Task: estimate the DFT-r2SCAN result for Ba3Sc4O9 [R-3, rhombohedral].
Answer: calculated density 5.30 g/cm³, energy relative to competing phases -15 meV per atom and atomization energy per atom 6.51 eV atom⁻¹

Q: What does r²SCAN with the coupling to phonons give for Ca3AgAl3Ge2 [P-62m, hexagonal]?
A: The r2SCAN electronic specific heat coefficient γ, including any spin-orbit correction is 3.85 mJ/(mol K²).

Q: What does DFT-r2SCAN give for Cu2NiO3 [I4/mmm, tetragonal]?
A: The shear modulus μ is 51 GPa and the tensile modulus is 135 GPa.

Task: estimate the DFT-r2SCAN result for LaCo6Si4 [P-6m2, hexagonal].
Answer: compression modulus 171 GPa

Q: What does r²SCAN+rVV10 give for ordered Mg0.8Cd0.2Te [I-4, tetragonal]?
A: The net magnetization is 0.00 μB per atom.

Task: estimate the rev-vdW-DF2 result for Bi3AsTe3S3 [R3m, rhombohedral].
Answer: calculated density 6.85 g/cm³ and energy relative to competing phases 24 meV per atom

Task: estimate the Meep, on r²SCAN result for NiHf2N2 [I4/mmm, tetragonal].
Answer: 365 nm extinction ratio as a wire-grid polarizer 17.3 dB and optical transmission through the wire-grid polarizer (WGP) at 365 nm 70 %

Task: estimate the r²SCAN+U result for Zn3Mo2O8(TeO3) [C2/m, monoclinic].
Answer: net magnetization 0.00 μB per atom

Q: What does Boltzmann equation in PET-OMat, on a structure that the potential relaxed and DFT didn't give for Mn2Cr3O12 [P2_1/c, monoclinic] (temperature: 300) (remark: without scattering by spins)?
A: The average lattice thermal conductivity at 300 K from the Boltzmann transport equation with a machine-learned potential is 0.94 W/m·K, the largest eigenvalue of the κl tensor at 300 K (MLIP + BTE) is 1.07 W/m·K, the Boltzmann-transport lattice thermal conductivity κl along the poorest-conducting direction at 300 K from a machine-learned force field is 0.83 W/m·K, the highest-to-lowest directional ratio of lattice thermal conductivity κl at 300 K obtained by solving the BTE with a machine learning potential (MLP) is 1.30, the mean lattice contribution to the thermal conductivity at 300 K with all elements monoisotopic (Boltzmann equation, machine-learnt potential) is 0.94 W/m·K and the 300 K lattice thermal conductivity (LTC) along a from the Peierls–Boltzmann equation using a machine-learned potential is 0.87 W/m·K.

Task: estimate the DFT-r2SCAN result for ZrReSi [P-62m].
Answer: formation energy -0.83 eV atom⁻¹

Q: What does strained cells' stresses (r²SCAN) give for PbCu2O2 [C2/c, monoclinic] (temperature: 900, bands: hse06, carriers: holes, doping: 19)?
A: The longitudinal elastic constant supplied to AMSET is 85 GPa.

Task: estimate the DFT-r2SCAN result for HgTl6 [R-3, rhombohedral].
Answer: calculated density 11.49 g/cm³, energy relative to competing phases 12 meV per atom, atomization energy per atom 1.85 eV atom⁻¹ and total DOS at the Fermi energy 0.49 per eV per atom

Task: estimate the DFT-r2SCAN result for the Sr3(AsO4)2 (11-20) surface [R-3m, rhombohedral].
Answer: surface energy 0.78 J/m²

Q: What does DFT-r2SCAN give for SrZn5 [P6/mmm, hexagonal]?
A: The computed E_gap is 0.00 eV.

Task: estimate the r²SCAN+rVV10 result for AgMgGaTe3 [C222_1, orthorhombic].
Answer: calculated density 5.19 g/cm³, energy relative to competing phases 15 meV per atom and atomization energy per atom 3.12 eV atom⁻¹

Q: What does Meep, on r²SCAN give for NpPd8 [I4/mmm, tetragonal]?
A: The dense-line contrast of the mask is 93.5 % and the mask's best-focus shift between two pitches is 12.5 nm.

Task: estimate the DFT-r2SCAN result for Ba10Bi4O3 [I4/mmm, tetragonal].
Answer: formation energy -1.70 eV atom⁻¹

Task: estimate the DD-RSH-CAM result for MgO [Fm-3m].
Answer: computed E_gap 8.59 eV
In the lab, it shows a band gap of 7.8 eV.

Q: What does DFT-r2SCAN give for the (001) surface of TlIn2GaTe4 [I222]?
A: The surface energy is 0.17 J/m².

Task: estimate the DFT-r2SCAN result for KHf3Te6 [C2/m, monoclinic].
Answer: plasma frequency for light polarized along a 3.00 eV, plasma frequency along the b axis 2.99 eV and ħω_p,c 0.82 eV

Q: What does DFT-r2SCAN give for NiZnAl4 [I4/mcm, tetragonal]?
A: The calculated density is 4.28 g/cm³, the energy relative to competing phases is 29 meV per atom, the atomization energy per atom is 3.66 eV atom⁻¹ and the total DOS at the Fermi energy is 0.30 per eV per atom.

Task: estimate the r²SCAN+rVV10 result for HfSiTe [P4/nmm].
Answer: formation energy -0.81 eV atom⁻¹

Q: What does DFT-r2SCAN give for LaHCl2 [P63/mmc]?
A: The r2SCAN-calculated ε_inf is 3.65.

Task: estimate the DFT-r2SCAN result for the Sr3Ag4Ga4 (114) surface [Immm, orthorhombic].
Answer: surface energy 0.74 J/m²